ZnSnAsSb (R3m) by GGA-PBEsol => min. optical phonon freq. at Γ (imag. as negative) 38.32 cm-1
HfNbTi2C4 (Cmmm) by GGA-PBEsol => ρ(300 K) 17.8 micro-ohm cm
Sc2In2AlN5 (R-3m) by r²SCAN => lattice parameter a 3.178 Å, lattice constant c 38.60 Å, theoretical density 6.147 g/cm3, mean nearest-neighbour (NN) spacing 2.223 Å
Sc2RuIn (#123), 1.5 GPa by HSE06 => atomic volume 19.1 A^3/atom [experimental value: Sc2RuIn (P4/mmm) at ambient pressure: volume = 19.23 Å³/atom (293 K, diffraction)]
ZrAu2 (#139) by LDA => c13 140.7 GPa, c33 318.4 GPa, c44 72.27 GPa, isotropic Poisson ratio (VRH) 0.402
half-Heusler TiIrAs by PBEsol on HSE06 bands+SOC => Tr(μ_h)/3 at T = 300 K 161.2 cm²/(V s), mean mobility of holes parallel to the strained plane at 300 K 161.2 cm²/(V s), 300 K hole mobility in the direction normal to the strained plane 161.2 cm²/(V s)
InGa3AsBi3 (#38) by MACE-MPA-0 (machine-learned potential) => formation energy per atom -0.05 eV/atom
Al3PAsSb (#21), ε_[010] = -1%, uniaxial by r²SCAN => atomic volume 24.0 A^3/atom
Ca4La4IrRu (#139), -0.5% biaxial strain parallel to (001) by r²SCAN (remark: without LO-TO splitting) => highest Γ-point phonon frequency 208 cm-1
cesium hexafluorocobaltate(IV) (#225) by HSE06 (remark: doubtful: the run may have ended in a false, metastable or unconverged electronic or spin state) => formation energy per atom -2.41 eV/atom
Hg3SSe2 (#119) by PET-OMat-S (machine-learned potential) => atomic volume 29.5 A^3/atom
Si3Ni2 (Immm), on the lattice of Al3Ni2 by r²SCAN => density of states N(E) averaged over approximately E_F ± 0.2 eV 0.492 states/eV per atom